{"compound": "WMo2C3", "space_group": "P-6m2", "method": "r2SCAN", "heat of formation [eV atom⁻¹]": -0.22}
{"compound": "corundum-type In2O3", "space_group": "R-3c", "system": "(0001) surface, 7.3 Å film", "method": "PBE", "conduction band minimum below the vacuum level [eV]": 4.99, "measured": "In2O3 (Ia-3): electron affinity 4.3 eV"}
{"compound": "SnTe", "space_group": "R-3m, No. 166", "system": "nanosheet, N = 2 layers", "method": "PBEsol", "calculated E_g (direct) [eV]": 0.247, "measured": "SnTe (ferroelectric distorted rock salt, 1 unit cell thick, Fm-3m): band gap 1.5 eV (few layers, film, 0.63 nm, (001) face, 4.7 K, scanning tunneling spectroscopy)"}
{"compound": "Li2FCl", "space_group": "P3m1", "system": "(11-20) surface, 14.2 Å film", "method": "r2SCAN", "E_surf [J/m²]": -0.05}
{"compound": "ilmenite-type MgSnO3", "space_group": "R-3", "system": "(11-20) surface, 10.5 Å film", "method": "MACE-MPA-0+D3(BJ) (machine-learned potential)", "E_surf [J/m²]": 1.84}
{"compound": "2H-WTe2", "space_group": "P63/mmc", "system": "sheet, 1 layer", "method": "r2SCAN+rVV10", "hole conductivity effective mass (directional harmonic mean) [mₑ]": 0.391}
{"compound": "cubic Rb2SnBr6", "method": "PBE", "a [Å]": 11.00, "measured": "a = 10.577 Å (single crystal, 101 K, single-crystal X-ray diffraction)"}
{"compound": "LiTaO3", "space_group": "Cmcm, No. 63", "system": "(1 0 0) surface, thickness t = 9.9 Å", "method": "PBEsol", "mean nearest-neighbor separation [Å]": 1.894, "distance between the top and bottom atomic planes of the slab [Å]": 9.178, "minimum interatomic distance [Å]": 1.786}
{"compound": "TaNbW2As8", "space_group": "Cm, No. 8", "method": "PBE", "density of states N(E) averaged over approximately E_F ± 0.4 eV [states/eV per atom]": 0.342}
{"compound": "demicheleite-(I) (BiSI)", "system": "Se_I center, on 1 of 8 sublattice sites", "method": "r2SCAN+D4", "net magnetic moment of the simulation cell (spin only) [μ_B]": 1, "max. atomic spin moment m_s [μ_B]": 0.485}
{"compound": "Ge3SnSi2N8", "space_group": "C2, No. 5", "method": "WC", "remark": "doubtful: it includes the strain energy of another functional's geometry", "mixing enthalpy with respect to C2 Ge3Si3N8 and C2 Ge3Sn3N8 [meV per atom]": 17.04}
{"compound": "Co2HfSi2", "space_group": "I4/mmm, No. 139", "system": "(1 0 0) surface, thickness t = 7.4 Å", "method": "PBEsol", "mean nearest-neighbor separation [Å]": 2.314, "distance between the top and bottom atomic planes of the slab [Å]": 5.866, "minimum interatomic distance [Å]": 2.176}